First-principles data

HfPtS4 in P3m1
functional: rev-vdW-DF2
hole conductivity effective mass (directional harmonic mean): 1.157 mₑ
Hill shear modulus: 25.27 GPa
Young's modulus (Voigt–Reuss–Hill average): 63.20 GPa
c<sub>11</sub>: 156.3 GPa
c<sub>12</sub>: 40.41 GPa

H2CdO2 in Cm
functional: LDA
Hill shear modulus: 22.15 GPa
Young's modulus (Voigt–Reuss–Hill average): 61.54 GPa
relative energy vs. the P-3m1 polymorph: -20.52 meV atom⁻¹

SnPtS4 in C2/m
functional: PBE+D3(BJ)
average nearest-neighbor distance at the 3-coordinate S site: 2.485 Å

W<sub>2</sub>Mn<sub>2</sub>CS in Pmn2<sub>1</sub>, orthorhombic
functional: PBE
remark: doubtful
average volume per atom: 11.6 A^3/atom

Na<sub>2</sub>Zn<sub>2</sub>O<sub>3</sub> in P4<sub>3</sub>2<sub>1</sub>2, tetragonal, (100) biaxial strain, ε = +2%
functional: HSE06@PBE
theoretical E<sub>g</sub>^dir: 2.899 eV

LaHfNO2 in Pmma, at 3 GPa
functional: PBE0@PBE
theoretical band gap E<sub>g</sub>: 3.19 eV
observed: LaHfNO2 (Pnma) at ambient pressure: band gap 3.35 eV

Pd2LiAg3H4 in Amm2
functional: PBEsol
average volume per atom: 10.6 A^3/atom

ScInAl2O6 in R3
functional: SevenNet-0 (machine-learned potential)
incompressibility: 171 GPa

Ga2AlN2Sb in P3m1
functional: PBEsol
average volume per atom: 15.7 A^3/atom

AuAlCl<sub>4</sub> in C2/m, monoclinic, P = 4 GPa
functional: PBE+D3(BJ)
longest Al–neighbour distance in the first coordination sphere: 2.341 Å
relative change in volume ΔV/V<sub>0</sub>: -13.93 %

InAlPSb in R3m, rhombohedral
functional: PBE
average volume per atom: 28.0 A^3/atom

galaxite (manganese aluminate)
functional: HSEsol
total magnetic moment per atom: 0.00 Bohr magnetons per atom

bismuth niobate (BiNbO<sub>4</sub>) in I-4m2, tetragonal, P = 20 GPa
functional: r2SCAN
average volume per atom: 14.4 A^3/atom
observed: BiNbO4 (P-1) at ambient pressure: volume 13.55 Å³/atom (diffraction)

calcite lutetium borate in R-3c, rhombohedral
functional: PBE
ε(0): 12.3

In<sub>3</sub>Sn in I4/mmm, tetragonal
functional: r2SCAN
remark: without LO-TO splitting
highest-frequency Γ mode without LO–TO splitting: 103 1/cm

WSnS<sub>4</sub> in Pmma, orthorhombic, +0.5% strain applied along the [010] axis
functional: PBE+D3(BJ)
remark: doubtful
mean density of states in a window of roughly ±0.4 eV centred on E<sub>F</sub>: 0.313 states/eV per atom